[PBEsol] ordered K₀.₅Na₀.₅CuSe in P3̄m1, #164, (0001) biaxial strain, ε = -3%: volume = 20.7 Å³ per atom
[HSE06] CsCoO2 in P4/nmm (remark: not the ground state; doubtful: two programs disagree under PBEsol): lowest optical phonon at the zone centre (negative if imaginary) = 49.96 cm⁻¹
[PET-OMat-S (machine-learned potential)] Ti5In3 in Cmmm: lowest optical phonon at the zone centre (negative if imaginary) = 84.00 cm⁻¹
[LDA] AuBS2 in I-42d: theoretical smallest direct gap = 1.715 eV
[MACE-MPA-0 (machine-learned potential)] ZrVRu₂ in P4/mmm, #123: bulk modulus = 198 GPa
[PBEsol] Ga₆As₅Sb in P3m1, #156: volume = 23.6 Å³ per atom
[HSE06] scandium orthoniobate in Pnc2, #30: theoretical band gap = 4.93 eV [expt.: ScNbO4 (P2/c): optical gap 4.8 eV (from a fit with excitons, not a Tauc plot, at room temperature, by diffuse reflectance, on a powder)]
[PBEsol] Mg₇BeSe₈ in P3m1, #156: bulk modulus = 51 GPa
[r²SCAN] YWN₃ in Pm, #6: hole mass (harmonic mean over directions) = 0.525 m_e
[LDA] PdCuO₂ in R3̄m, #166: volume = 10.6 Å³ per atom
[PBEsol] Mo₃N in R3̄c, #167, in the Ti₃N lattice: density of states within about 0.2 eV of the Fermi level = 0.735 states/eV per atom
[SevenNet-0 (machine-learned potential)] BeCdSn₂SbAs₃ in Cm, #8, (001) biaxial strain, ε = -3.6%: volume = 26.7 Å³ per atom